chalcopyrite AgGaSe2: calculated and measured properties

Highest zone-center phonon (calculated without LO-TO splitting)
- expt.: 254.8 cm⁻¹ (Raman scattering)
- expt.: 252.1 cm⁻¹ (polarised infrared spectroscopy)
- expt.: 252 cm⁻¹ (by infrared spectroscopy)
- calculated, CHGNet 0.3.0 (machine-learned potential): 166.2 cm⁻¹
- calculated, PBEsol: 236.3 cm⁻¹
- calculated, PBE: 224.7 cm⁻¹
- calculated, r2SCAN: 240 cm⁻¹
- calculated, PET-OMAD-S+D3(BJ) (machine-learned potential): 247.7 cm⁻¹
- calculated, HSE06: 241.3 cm⁻¹
- calculated, r2SCANh: 245 cm⁻¹
- calculated, MACE-MPA-0 (machine-learned potential): 215.1 cm⁻¹
- calculated, r2SCAN+rVV10: 246 cm⁻¹
- calculated, LDA: 247.7 cm⁻¹
- calculated, PET-OMAD-S (machine-learned potential): 233.8 cm⁻¹
- calculated, PET-MAD-S 1.6 (machine-learned potential): 231.7 cm⁻¹

Thermal expansion at 300 K
- expt.: 6.5 10⁻⁶/K (chalcopyrite, 301 K, average over axes, X-ray powder diffraction)
- expt.: 7.1 10⁻⁶/K (300 K)
- calculated, PBEsol: 4.875 10⁻⁶/K
- calculated, PET-OMAD-S (machine-learned potential): 7.134 10⁻⁶/K
- calculated, r2SCAN: 6.9 10⁻⁶/K

Cohesive energy
- expt.: 3.651 eV per atom (mass spectrometry)
- calculated, r2SCAN: 3.23 eV/atom
- calculated, r2SCAN+rVV10: 3.42 eV/atom
- calculated, AFQMC on cohesion (with the RPA's size correction): 3.313 eV/atom
- calculated, the RPA on formation and cohesion (on r2SCAN's orbitals): 3.1 eV/atom
- calculated, PBE: 3.05 eV/atom

Lattice thermal conductivity at 300 K
- expt.: 1 W/(m K) (thermal conductivity, 295 K)
- calculated, PET-MAD-S 1.6 (machine-learned potential): 0.982 W/(m K)
- calculated, Boltzmann equation in PBEsol: 1.05 W/(m K)
- calculated, Boltzmann equation in r2SCAN+rVV10: 0.67 W/(m K)
- calculated, Boltzmann equation in the hybrid HSE06: 1.2 W/(m K)
- calculated, Slack's formula on r2SCAN+rVV10's elastic constants: 0.627 W/(m K)
- calculated, Boltzmann equation in r2SCAN: 0.81 W/(m K)
- calculated, PBEsol: 1.276 W/(m K)
- calculated, Boltzmann equation in the hybrid HSE06, by the Boltzmann equation in HSE06: 1.21 W/(m K)
- calculated, r2SCAN+rVV10: 0.67 W/(m K)
- calculated, PET-OMAD-S (machine-learned potential): 1.068 W/(m K)
- calculated, r2SCAN: 0.989 W/(m K)
- calculated, Boltzmann equation in PET-MAD, on a structure that the potential relaxed and DFT didn't, by the Boltzmann equation in a learned potential: 0.92 W/(m K)

Debye temperature
- expt.: 156 K (chalcopyrite)
- calculated, PET-OMAD-S (machine-learned potential): 188.5 K
- calculated, r2SCAN+rVV10, from the elastic constants: 186 K
- calculated, PBEsol: 208.2 K
- calculated, PET-MAD-S 1.6+D3(BJ) (machine-learned potential): 193.9 K
- calculated, r2SCAN: 202 K
- calculated, PBE: 181.8 K
- calculated, LDA: 217.8 K
- calculated, MACE-MPA-0 (machine-learned potential): 193.5 K
- calculated, PET-OMat-S (machine-learned potential): 207.8 K
- calculated, PBE+D3: 196.3 K
- calculated, PET-MAD-S 1.6 (machine-learned potential): 201.2 K
- calculated, r2SCAN+rVV10: 187 K
- calculated, HSE06: 214.5 K
- calculated, SOGGA: 202.4 K

Lattice constant c
- expt.: 10.9 Å (chalcopyrite, 298 K)
- expt.: 10.88 Å (powder XRD)
- expt.: 10.886 Å
- expt.: 10.885 Å (chalcopyrite, 301 K, X-ray powder diffraction)
- calculated, rVV10: 11.3 Å
- calculated, LDA: 11.02 Å
- calculated, LAK: 11.11 Å
- calculated, r2SCANh: 10.98 Å
- calculated, PBE: 11.27 Å
- calculated, PBE+D3: 11.03 Å
- calculated, r2SCAN: 11 Å
- calculated, optB86b-vdW: 11.14 Å
- calculated, PBEsol: 11.11 Å
- calculated, HSE06: 11.06 Å
- calculated, BEEF-vdW: 11.25 Å
- calculated, PBE0: 11.05 Å
- calculated, r2SCAN+rVV10: 10.92 Å
- calculated, revTPSS: 11.03 Å

Bulk modulus
- expt.: 54.8 GPa (chalcopyrite)
- expt.: 59.8 GPa (chalcopyrite)
- expt.: 65 GPa (chalcopyrite)
- calculated, PBE0: 55.5 GPa
- calculated, PBEsol: 60.42 GPa
- calculated, MACE-MPA-0 (machine-learned potential): 46.21 GPa
- calculated, HSE06: 54.7 GPa
- calculated, AM05: 56.8 GPa
- calculated, PET-OMat-S (machine-learned potential): 50.18 GPa
- calculated, r2SCAN+rVV10: 60 GPa
- calculated, rVV10: 50.5 GPa
- calculated, OFR2: 60.8 GPa
- calculated, LDA: 66.7 GPa
- calculated, PBE: 50.4 GPa
- calculated, optB88-vdW: 52.6 GPa
- calculated, optB86b-vdW: 54.1 GPa
- calculated, r2SCAN: 57.65 GPa

Static dielectric constant
- expt.: 9.05 (in the basal plane, 300 K, infrared)
- calculated, r2SCAN and r2SCAN+rVV10: 10.4
- calculated, HSE06: 9.68
- calculated, HSE06+D3: 9.22
- calculated, r2SCAN: 10.6
- calculated, r2SCANh: 9.7
- calculated, HSEsol: 9.57

C12
- expt.: 51.6 GPa (inelastic neutron scattering)
- calculated, PBEsol: 53.87 GPa
- calculated, BEEF-vdW: 37.8 GPa
- calculated, PET-OMat-S (machine-learned potential): 44.78 GPa
- calculated, PBE: 43.1 GPa
- calculated, rev-vdW-DF2: 47.6 GPa
- calculated, LDA: 59.88 GPa
- calculated, r2SCANh: 50.1 GPa
- calculated, vdW-DF2: 34.3 GPa
- calculated, revPBE: 37 GPa
- calculated, PBE0: 46.6 GPa
- calculated, HSE06: 45.9 GPa
- calculated, r2SCAN: 49.95 GPa
- calculated, r2SCAN+D4: 52.1 GPa
- calculated, PET-OMAD-S (machine-learned potential): 52.81 GPa

Pressure slope of the gap
- expt.: 53 meV/GPa (chalcopyrite, 300 K)
- calculated, r2SCAN+rVV10: 47 meV/GPa
- calculated, r2SCAN: 47.9 meV/GPa